Calculated properties

Ba$_{2}$SrZr$_{2}$SnO$_{9}$ (space group #156), -2% equibiaxial strain in (0001)
functional: rigid-ion Morse (force field)
cell volume per atom: 14.0 Å^3/atom

Li$_{2}$FeVF$_{7}$ (space group #44)
functional: PBE+U
cell volume per atom: 13.0 Å^3/atom

Ti$_{3}$IrSi$_{4}$ (space group #6), uniaxially strained by -1.5% along [100]
functional: r2SCAN+D3(BJ)-ATM
cell volume per atom: 14.1 Å^3/atom

ordered AlSb$_{0.25}$P$_{0.75}$ (space group #215)
functional: AM05
cell volume per atom: 22.5 Å^3/atom

LaPdInO$_{4}$ (space group #107)
functional: MACE-MPA-0 (machine-learned potential)
cell volume per atom: 13.7 Å^3/atom

PbSbS$_{2}$Br (space group #12)
functional: PBEsol
cell volume per atom: 27.6 Å^3/atom

rock-salt silicon carbide (space group #225), uniaxially strained by +3.6% along [111]
functional: GFN1-xTB (tight binding)
cell volume per atom: 9.5 Å^3/atom
lab value: unstrained SiC (R3m): volume = 10.36 Å³/atom (diffraction)

ordered Sn$_{0.2}$Si$_{0.3}$Ge$_{0.5}$ (space group #44), +2% equibiaxial strain in (001)
functional: GFN1-xTB (tight binding)
cell volume per atom: 25.3 Å^3/atom

IrCoAl$_{2}$ (space group #123), uniaxially strained by -2% along [110]
functional: MACE-MPA-0 (machine-learned potential)
cell volume per atom: 12.6 Å^3/atom

ordered Sc$_{0.5}$In$_{0.5}$N (space group #5)
functional: SevenNet-0 (machine-learned potential)
cell volume per atom: 12.2 Å^3/atom

BaPdZnAs$_{2}$ (space group #12), +1.6% equibiaxial strain in (001)
functional: PET-OMAD-S (machine-learned potential)
cell volume per atom: 22.0 Å^3/atom

AgAuO (space group #67), pressure: 2.5 GPa
functional: PET-MAD-S 1.6 (machine-learned potential)
cell volume per atom: 17.1 Å^3/atom

CuInI$_{4}$ (space group #164)
functional: PBE+D3(BJ)
cell volume per atom: 31.5 Å^3/atom

ordered W$_{0.5}$Mo$_{0.5}$SSe (space group #8), +0.75% equibiaxial strain in (100)
functional: GFN1-xTB (tight binding)
remark: doubtful: it relaxed to a cell whose proportions differ from the given one's by over 8%
cell volume per atom: 18.3 Å^3/atom

tetragonal barium titanate
functional: r2SCAN+rVV10
cell volume per atom: 12.8 Å^3/atom
lab value: volume = 12.85 Å³/atom (diffraction)

Cd$_{7}$S$_{6}$Se (space group #160), -0.5% equibiaxial strain in (0001)
functional: PW91
cell volume per atom: 26.7 Å^3/atom

SbGaP$_{2}$ (space group #115)
functional: PBE
cell volume per atom: 25.5 Å^3/atom

HfMoSi (space group #62), +4.5% equibiaxial strain in (001)
functional: PBEsol
cell volume per atom: 17.2 Å^3/atom

ordered Al$_{0.75}$In$_{0.25}$ (space group #139), +2% equibiaxial strain in (001)
functional: RPBE
remark: doubtful: the k-mesh, or the interpolation on it, may be too coarse
cell volume per atom: 20.0 Å^3/atom

InB2P3 (space group R3), -1% biaxial strain in the (11-20) plane
functional: MACE-MPA-0+D3(BJ) (machine-learned potential)
cell volume per atom: 15.3 Å^3/atom

La$_{6}$ZnSiC$_{2}$ (space group #123)
functional: PBE+D3
cell volume per atom: 27.2 Å^3/atom

ordered TiS$_{0.5}$Se$_{1.5}$ (space group #156)
functional: rev-vdW-DF2
cell volume per atom: 21.5 Å^3/atom

RuGe (space group #221)
functional: PBEsol
cell volume per atom: 13.5 Å^3/atom

HgSc2S4 (space group #111)
functional: r²SCAN
cell volume per atom: 26.4 Å^3/atom